{"compound": "tantalum monohydride (TaH)", "space_group": "Cccm, orthorhombic", "method": "DFT-r2SCAN", "slope of wavenumber versus pressure for the highest mode at the Brillouin zone centre [cm⁻¹ per GPa]": 9.14, "−∂ln ω/∂ln V of the highest-frequency phonon at Γ": 1.28, "Raman pressure coefficient ∂ω/∂p (highest-frequency Raman line) [cm⁻¹ per GPa]": 9.14, "smallest zone-centre mode Grüneisen parameter γi (ω > 50 cm⁻¹)": 0.44, "bulk modulus B under hydrostatic conditions [GPa]": 213}
{"compound": "LuNbN₂", "space_group": "P6₃/mmc, hexagonal", "method": "DFT-r2SCAN", "slope of wavenumber versus pressure for the highest mode at the Brillouin zone centre [cm⁻¹ per GPa]": 3.29, "−∂ln ω/∂ln V of the highest-frequency phonon at Γ": 1.27, "Raman pressure coefficient ∂ω/∂p (highest-frequency Raman line) [cm⁻¹ per GPa]": 3.29, "smallest zone-centre mode Grüneisen parameter γi (ω > 50 cm⁻¹)": 1.15, "bulk modulus B under hydrostatic conditions [GPa]": 261, "maximum phonon frequency ω_max at the Gamma point (no NAC) [cm⁻¹]": 673}
{"compound": "Ta₂NiH", "space_group": "I4/mcm, tetragonal", "method": "DFT-r2SCAN", "slope of wavenumber versus pressure for the highest mode at the Brillouin zone centre [cm⁻¹ per GPa]": 6.08, "−∂ln ω/∂ln V of the highest-frequency phonon at Γ": 1.10, "Raman pressure coefficient ∂ω/∂p (highest-frequency Raman line) [cm⁻¹ per GPa]": 5.92, "smallest zone-centre mode Grüneisen parameter γi (ω > 50 cm⁻¹)": 1.07, "bulk modulus B under hydrostatic conditions [GPa]": 236, "maximum phonon frequency ω_max at the Gamma point (no NAC) [cm⁻¹]": 1308}
{"compound": "Li₂LaAg", "space_group": "Cmcm, orthorhombic", "method": "DFT-r2SCAN", "slope of wavenumber versus pressure for the highest mode at the Brillouin zone centre [cm⁻¹ per GPa]": 18.95, "−∂ln ω/∂ln V of the highest-frequency phonon at Γ": 1.54, "Raman pressure coefficient ∂ω/∂p (highest-frequency Raman line) [cm⁻¹ per GPa]": 10.16, "smallest zone-centre mode Grüneisen parameter γi (ω > 50 cm⁻¹)": -0.40, "bulk modulus B under hydrostatic conditions [GPa]": 27}
{"compound": "ThNiGe", "space_group": "F-43m", "method": "DFT-r2SCAN", "slope of wavenumber versus pressure for the highest mode at the Brillouin zone centre [cm⁻¹ per GPa]": 2.44, "−∂ln ω/∂ln V of the highest-frequency phonon at Γ": 1.64, "Raman pressure coefficient ∂ω/∂p (highest-frequency Raman line) [cm⁻¹ per GPa]": 2.44, "smallest zone-centre mode Grüneisen parameter γi (ω > 50 cm⁻¹)": 1.64, "bulk modulus B under hydrostatic conditions [GPa]": 117, "maximum phonon frequency ω_max at the Gamma point (no NAC) [cm⁻¹]": 173}
{"compound": "rubidium hexaboride (RbB₆)", "space_group": "Pm3̄m, cubic", "method": "DFT-r2SCAN", "slope of wavenumber versus pressure for the highest mode at the Brillouin zone centre [cm⁻¹ per GPa]": 12.01, "−∂ln ω/∂ln V of the highest-frequency phonon at Γ": 1.44, "Raman pressure coefficient ∂ω/∂p (highest-frequency Raman line) [cm⁻¹ per GPa]": 12.01, "smallest zone-centre mode Grüneisen parameter γi (ω > 50 cm⁻¹)": -0.02, "bulk modulus B under hydrostatic conditions [GPa]": 139, "maximum phonon frequency ω_max at the Gamma point (no NAC) [cm⁻¹]": 1156}
{"compound": "palladium monohydride (PdH)", "space_group": "Fm3̄m, cubic", "method": "DFT-PBEsol", "slope of wavenumber versus pressure for the highest mode at the Brillouin zone centre [cm⁻¹ per GPa]": 28.09, "−∂ln ω/∂ln V of the highest-frequency phonon at Γ": 36.4, "smallest zone-centre mode Grüneisen parameter γi (ω > 50 cm⁻¹)": 36.4, "bulk modulus B under hydrostatic conditions [GPa]": 203, "maximum phonon frequency ω_max at the Gamma point (no NAC) [cm⁻¹]": 156}
{"compound": "thortveitite-type indium digermanate", "space_group": "C2/m, monoclinic", "method": "DFT-r2SCAN", "slope of wavenumber versus pressure for the highest mode at the Brillouin zone centre [cm⁻¹ per GPa]": 5.41, "−∂ln ω/∂ln V of the highest-frequency phonon at Γ": 0.78, "pressure derivative of the highest Raman-active phonon frequency [cm⁻¹ per GPa]": 5.83, "smallest zone-centre mode Grüneisen parameter γi (ω > 50 cm⁻¹)": -1.25, "bulk modulus B under hydrostatic conditions [GPa]": 147, "maximum phonon frequency ω_max at the Gamma point (no NAC) [cm⁻¹]": 1020}
{"compound": "sulvanite-type copper tantalum sulfide", "method": "DFT-r2SCAN", "slope of wavenumber versus pressure for the highest mode at the Brillouin zone centre [cm⁻¹ per GPa]": -0.62, "−∂ln ω/∂ln V of the highest-frequency phonon at Γ": -0.06, "Raman pressure coefficient ∂ω/∂p (highest-frequency Raman line) [cm⁻¹ per GPa]": -0.62, "smallest zone-centre mode Grüneisen parameter γi (ω > 50 cm⁻¹)": -0.06, "bulk modulus B under hydrostatic conditions [GPa]": 42, "maximum phonon frequency ω_max at the Gamma point (no NAC) [cm⁻¹]": 420, "expt.": "Cu3TaS4 (P-43m): highest zone-centre phonon 413 cm⁻¹ (nanostructure, Raman)"}
{"compound": "KSrBiO₃", "space_group": "P3̄, trigonal", "method": "DFT-r2SCAN", "slope of wavenumber versus pressure for the highest mode at the Brillouin zone centre [cm⁻¹ per GPa]": 4.10, "−∂ln ω/∂ln V of the highest-frequency phonon at Γ": 0.29, "Raman pressure coefficient ∂ω/∂p (highest-frequency Raman line) [cm⁻¹ per GPa]": 4.10, "smallest zone-centre mode Grüneisen parameter γi (ω > 50 cm⁻¹)": -0.02, "bulk modulus B under hydrostatic conditions [GPa]": 46, "maximum phonon frequency ω_max at the Gamma point (no NAC) [cm⁻¹]": 655}
{"compound": "MgF2", "space_group": "Pa-3", "method": "DFT-r2SCAN", "slope of wavenumber versus pressure for the highest mode at the Brillouin zone centre [cm⁻¹ per GPa]": 5.27, "−∂ln ω/∂ln V of the highest-frequency phonon at Γ": 1.31, "Raman pressure coefficient ∂ω/∂p (highest-frequency Raman line) [cm⁻¹ per GPa]": 4.89, "smallest zone-centre mode Grüneisen parameter γi (ω > 50 cm⁻¹)": -0.91, "bulk modulus B under hydrostatic conditions [GPa]": 116, "maximum phonon frequency ω_max at the Gamma point (no NAC) [cm⁻¹]": 466, "expt.": "MgF2 (rutile, P42/mnm): highest zone-centre phonon 511.2 cm⁻¹ (single crystal, 300 K, Raman spectroscopy)"}
{"compound": "Li₆PbSi", "space_group": "P4/mmm, tetragonal", "method": "DFT-r2SCAN", "slope of wavenumber versus pressure for the highest mode at the Brillouin zone centre [cm⁻¹ per GPa]": 13.09, "−∂ln ω/∂ln V of the highest-frequency phonon at Γ": 0.99, "Raman pressure coefficient ∂ω/∂p (highest-frequency Raman line) [cm⁻¹ per GPa]": 13.62, "smallest zone-centre mode Grüneisen parameter γi (ω > 50 cm⁻¹)": 0.99, "bulk modulus B under hydrostatic conditions [GPa]": 32}
{"compound": "K₂Na(BF₄)F₂", "space_group": "I4̄2m, tetragonal", "method": "DFT-r2SCAN", "slope of wavenumber versus pressure for the highest mode at the Brillouin zone centre [cm⁻¹ per GPa]": 4.15, "−∂ln ω/∂ln V of the highest-frequency phonon at Γ": 0.12, "Raman pressure coefficient ∂ω/∂p (highest-frequency Raman line) [cm⁻¹ per GPa]": 4.15, "smallest zone-centre mode Grüneisen parameter γi (ω > 50 cm⁻¹)": 0.12, "bulk modulus B under hydrostatic conditions [GPa]": 31, "maximum phonon frequency ω_max at the Gamma point (no NAC) [cm⁻¹]": 1069}
{"compound": "dolomite-type barium titanium borate", "method": "DFT-r2SCAN", "slope of wavenumber versus pressure for the highest mode at the Brillouin zone centre [cm⁻¹ per GPa]": 7.25, "−∂ln ω/∂ln V of the highest-frequency phonon at Γ": 0.51, "Raman pressure coefficient ∂ω/∂p (highest-frequency Raman line) [cm⁻¹ per GPa]": 7.25, "smallest zone-centre mode Grüneisen parameter γi (ω > 50 cm⁻¹)": -2.51, "bulk modulus B under hydrostatic conditions [GPa]": 86, "maximum phonon frequency ω_max at the Gamma point (no NAC) [cm⁻¹]": 1233}
{"compound": "Ho2ZnTiO6", "space_group": "P21/m", "method": "DFT-r2SCAN", "slope of wavenumber versus pressure for the highest mode at the Brillouin zone centre [cm⁻¹ per GPa]": 5.00, "−∂ln ω/∂ln V of the highest-frequency phonon at Γ": 1.32, "Raman pressure coefficient ∂ω/∂p (highest-frequency Raman line) [cm⁻¹ per GPa]": 5.00, "smallest zone-centre mode Grüneisen parameter γi (ω > 50 cm⁻¹)": 0.82, "bulk modulus B under hydrostatic conditions [GPa]": 190, "maximum phonon frequency ω_max at the Gamma point (no NAC) [cm⁻¹]": 720}
{"compound": "Na3NbO4", "space_group": "R3m", "method": "DFT-r2SCAN", "slope of wavenumber versus pressure for the highest mode at the Brillouin zone centre [cm⁻¹ per GPa]": -1.22, "−∂ln ω/∂ln V of the highest-frequency phonon at Γ": -0.05, "Raman pressure coefficient ∂ω/∂p (highest-frequency Raman line) [cm⁻¹ per GPa]": -1.22, "smallest zone-centre mode Grüneisen parameter γi (ω > 50 cm⁻¹)": -0.05, "bulk modulus B under hydrostatic conditions [GPa]": 35, "maximum phonon frequency ω_max at the Gamma point (no NAC) [cm⁻¹]": 787}
{"compound": "Tl2Si2O7", "space_group": "C2/m", "method": "DFT-r2SCAN", "slope of wavenumber versus pressure for the highest mode at the Brillouin zone centre [cm⁻¹ per GPa]": 5.26, "−∂ln ω/∂ln V of the highest-frequency phonon at Γ": 0.65, "pressure derivative of the highest Raman-active phonon frequency [cm⁻¹ per GPa]": 7.18, "smallest zone-centre mode Grüneisen parameter γi (ω > 50 cm⁻¹)": -2.37, "bulk modulus B under hydrostatic conditions [GPa]": 139, "maximum phonon frequency ω_max at the Gamma point (no NAC) [cm⁻¹]": 1117}
{"compound": "SrMg₅Sn₃", "space_group": "P4/mmm, tetragonal", "method": "DFT-r2SCAN", "slope of wavenumber versus pressure for the highest mode at the Brillouin zone centre [cm⁻¹ per GPa]": 8.40, "−∂ln ω/∂ln V of the highest-frequency phonon at Γ": 1.31, "Raman pressure coefficient ∂ω/∂p (highest-frequency Raman line) [cm⁻¹ per GPa]": 7.86, "smallest zone-centre mode Grüneisen parameter γi (ω > 50 cm⁻¹)": 1.11, "bulk modulus B under hydrostatic conditions [GPa]": 42, "maximum phonon frequency ω_max at the Gamma point (no NAC) [cm⁻¹]": 271}
{"compound": "fcc scandium(II) hydride", "method": "DFT-r2SCAN", "slope of wavenumber versus pressure for the highest mode at the Brillouin zone centre [cm⁻¹ per GPa]": 11.67, "−∂ln ω/∂ln V of the highest-frequency phonon at Γ": 0.96, "Raman pressure coefficient ∂ω/∂p (highest-frequency Raman line) [cm⁻¹ per GPa]": 11.67, "smallest zone-centre mode Grüneisen parameter γi (ω > 50 cm⁻¹)": 0.96, "bulk modulus B under hydrostatic conditions [GPa]": 101, "maximum phonon frequency ω_max at the Gamma point (no NAC) [cm⁻¹]": 1231}
{"compound": "Sc₂B₂O₅F₂", "space_group": "Cmmm, orthorhombic", "method": "DFT-r2SCAN", "slope of wavenumber versus pressure for the highest mode at the Brillouin zone centre [cm⁻¹ per GPa]": 7.79, "−∂ln ω/∂ln V of the highest-frequency phonon at Γ": 0.57, "pressure derivative of the highest Raman-active phonon frequency [cm⁻¹ per GPa]": 7.79, "smallest zone-centre mode Grüneisen parameter γi (ω > 50 cm⁻¹)": -3.03, "bulk modulus B under hydrostatic conditions [GPa]": 109, "maximum phonon frequency ω_max at the Gamma point (no NAC) [cm⁻¹]": 1481}
{"compound": "CdBeF₄", "space_group": "I4₁/a, tetragonal", "method": "DFT-r2SCAN", "slope of wavenumber versus pressure for the highest mode at the Brillouin zone centre [cm⁻¹ per GPa]": 6.29, "−∂ln ω/∂ln V of the highest-frequency phonon at Γ": 0.91, "Raman pressure coefficient ∂ω/∂p (highest-frequency Raman line) [cm⁻¹ per GPa]": 6.29, "smallest zone-centre mode Grüneisen parameter γi (ω > 50 cm⁻¹)": 0.34, "bulk modulus B under hydrostatic conditions [GPa]": 112, "maximum phonon frequency ω_max at the Gamma point (no NAC) [cm⁻¹]": 772}
{"compound": "B-tantalum(V) oxide", "method": "DFT-r2SCAN", "slope of wavenumber versus pressure for the highest mode at the Brillouin zone centre [cm⁻¹ per GPa]": 2.41, "−∂ln ω/∂ln V of the highest-frequency phonon at Γ": 0.33, "Raman pressure coefficient ∂ω/∂p (highest-frequency Raman line) [cm⁻¹ per GPa]": 2.41, "smallest zone-centre mode Grüneisen parameter γi (ω > 50 cm⁻¹)": -0.92, "bulk modulus B under hydrostatic conditions [GPa]": 129, "maximum phonon frequency ω_max at the Gamma point (no NAC) [cm⁻¹]": 958}
{"compound": "SrCuAs", "space_group": "P6₃/mmc, hexagonal", "method": "DFT-r2SCAN", "slope of wavenumber versus pressure for the highest mode at the Brillouin zone centre [cm⁻¹ per GPa]": 6.48, "−∂ln ω/∂ln V of the highest-frequency phonon at Γ": 2.03, "Raman pressure coefficient ∂ω/∂p (highest-frequency Raman line) [cm⁻¹ per GPa]": 6.48, "smallest zone-centre mode Grüneisen parameter γi (ω > 50 cm⁻¹)": 0.04, "bulk modulus B under hydrostatic conditions [GPa]": 62, "maximum phonon frequency ω_max at the Gamma point (no NAC) [cm⁻¹]": 199}
{"compound": "BaSrBe₄N₄", "space_group": "P4/m, tetragonal", "method": "DFT-r2SCAN", "slope of wavenumber versus pressure for the highest mode at the Brillouin zone centre [cm⁻¹ per GPa]": 10.74, "−∂ln ω/∂ln V of the highest-frequency phonon at Γ": 1.02, "Raman pressure coefficient ∂ω/∂p (highest-frequency Raman line) [cm⁻¹ per GPa]": 10.74, "smallest zone-centre mode Grüneisen parameter γi (ω > 50 cm⁻¹)": -0.12, "bulk modulus B under hydrostatic conditions [GPa]": 97, "maximum phonon frequency ω_max at the Gamma point (no NAC) [cm⁻¹]": 1030}
{"compound": "scheelite-type potassium tetraoxotechnetate(VII)", "space_group": "I4₁/a, tetragonal", "method": "DFT-r2SCAN", "slope of wavenumber versus pressure for the highest mode at the Brillouin zone centre [cm⁻¹ per GPa]": 4.02, "−∂ln ω/∂ln V of the highest-frequency phonon at Γ": 0.11, "Raman pressure coefficient ∂ω/∂p (highest-frequency Raman line) [cm⁻¹ per GPa]": 3.57, "smallest zone-centre mode Grüneisen parameter γi (ω > 50 cm⁻¹)": -0.19, "bulk modulus B under hydrostatic conditions [GPa]": 25, "maximum phonon frequency ω_max at the Gamma point (no NAC) [cm⁻¹]": 950}
{"compound": "beta-PtO2", "space_group": "Pnnm", "method": "DFT-r2SCAN", "slope of wavenumber versus pressure for the highest mode at the Brillouin zone centre [cm⁻¹ per GPa]": 4.54, "−∂ln ω/∂ln V of the highest-frequency phonon at Γ": 1.49, "Raman pressure coefficient ∂ω/∂p (highest-frequency Raman line) [cm⁻¹ per GPa]": 4.54, "smallest zone-centre mode Grüneisen parameter γi (ω > 50 cm⁻¹)": 1.09, "bulk modulus B under hydrostatic conditions [GPa]": 234, "maximum phonon frequency ω_max at the Gamma point (no NAC) [cm⁻¹]": 712, "expt.": "PtO2 (α, P-3m1): highest zone-centre phonon 560 cm⁻¹ (Eg, highest of Raman-active modes only, Raman scattering)"}
{"compound": "strontium hafnium oxide (SrHfO₃)", "space_group": "P4/mbm, tetragonal", "method": "DFT-r2SCAN", "slope of wavenumber versus pressure for the highest mode at the Brillouin zone centre [cm⁻¹ per GPa]": 5.78, "−∂ln ω/∂ln V of the highest-frequency phonon at Γ": 1.18, "pressure derivative of the highest Raman-active phonon frequency [cm⁻¹ per GPa]": 7.07, "smallest zone-centre mode Grüneisen parameter γi (ω > 50 cm⁻¹)": 0.07, "bulk modulus B under hydrostatic conditions [GPa]": 163, "maximum phonon frequency ω_max at the Gamma point (no NAC) [cm⁻¹]": 797}
{"compound": "tetragonal zirconium oxide", "method": "DFT-r2SCAN", "slope of wavenumber versus pressure for the highest mode at the Brillouin zone centre [cm⁻¹ per GPa]": 5.03, "−∂ln ω/∂ln V of the highest-frequency phonon at Γ": 1.42, "Raman pressure coefficient ∂ω/∂p (highest-frequency Raman line) [cm⁻¹ per GPa]": 3.35, "smallest zone-centre mode Grüneisen parameter γi (ω > 50 cm⁻¹)": -1.67, "bulk modulus B under hydrostatic conditions [GPa]": 182, "maximum phonon frequency ω_max at the Gamma point (no NAC) [cm⁻¹]": 647, "expt.": "highest zone-centre phonon 648 cm⁻¹ (tetragonal, powder, Raman spectroscopy)"}
{"compound": "Th₄Ge₃", "space_group": "I4̄3d, cubic", "method": "DFT-r2SCAN", "slope of wavenumber versus pressure for the highest mode at the Brillouin zone centre [cm⁻¹ per GPa]": 2.93, "−∂ln ω/∂ln V of the highest-frequency phonon at Γ": 1.33, "Raman pressure coefficient ∂ω/∂p (highest-frequency Raman line) [cm⁻¹ per GPa]": 2.93, "smallest zone-centre mode Grüneisen parameter γi (ω > 50 cm⁻¹)": 0.63, "bulk modulus B under hydrostatic conditions [GPa]": 85, "maximum phonon frequency ω_max at the Gamma point (no NAC) [cm⁻¹]": 187}
{"compound": "ordered K₀.₂₅Na₀.₇₅S", "space_group": "P6̄m2, hexagonal", "method": "DFT-r2SCAN", "slope of wavenumber versus pressure for the highest mode at the Brillouin zone centre [cm⁻¹ per GPa]": 4.99, "−∂ln ω/∂ln V of the highest-frequency phonon at Γ": 0.28, "Raman pressure coefficient ∂ω/∂p (highest-frequency Raman line) [cm⁻¹ per GPa]": 4.63, "smallest zone-centre mode Grüneisen parameter γi (ω > 50 cm⁻¹)": 0.26, "bulk modulus B under hydrostatic conditions [GPa]": 26, "maximum phonon frequency ω_max at the Gamma point (no NAC) [cm⁻¹]": 462}